Calculated properties

Task: estimate the MACE-MPA-0 (machine-learned potential) result for cubic cadmium sulfide (#216) (remark: without LO-TO splitting).
Answer: highest optical phonon frequency at Γ 207 cm-1
In the lab, CdS (F-43m) shows a highest zone-centre phonon of 246 cm⁻¹ (film, 4.1 nm, 100 K, in situ resonant Raman).

Task: estimate the PET-OMAD-S (machine-learned potential) result for the Rh-Cu-Al compound RhCuAl$_4$ (#156) (remark: without LO-TO splitting).
Answer: highest optical phonon frequency at Γ 338 cm-1

Q: What does rVV10 give for Hf$_3$S$_5$Se$_5$Sn$_2$ (#156) (remark: without LO-TO splitting)?
A: The highest optical phonon frequency at Γ is 314 cm-1.

Q: What does PBEsol give for V3N2 (R-3c) (remark: without LO-TO splitting)?
A: The highest optical phonon frequency at Γ is 663 cm-1.

Q: What does PBEsol give for Be$_3$HgS$_2$Se$_2$ (#25) (+0.8% equibiaxial strain in (001)) (remark: without LO-TO splitting)?
A: The highest optical phonon frequency at Γ is 586 cm-1.

Q: What does PBEsol give for Ca2AgO6I (R3) (+1.5% uniaxial strain along [1-100]) (remark: without LO-TO splitting)?
A: The highest optical phonon frequency at Γ is 658 cm-1.

Task: estimate the PBEsol result for ScZn3GaS6 (R3m) (remark: without LO-TO splitting).
Answer: highest optical phonon frequency at Γ 400 cm-1

Task: estimate the BEEF-vdW result for yttrium ruthenium silicide (YRuSi) (#187) (remark: without LO-TO splitting).
Answer: highest optical phonon frequency at Γ 359 cm-1